Computed values

DFT-PBEsol gives cubic NdB6 (#221) a volume of 9.9 Å³/atom. Experimentally, it has a volume of 10.05 Å³/atom (diffraction).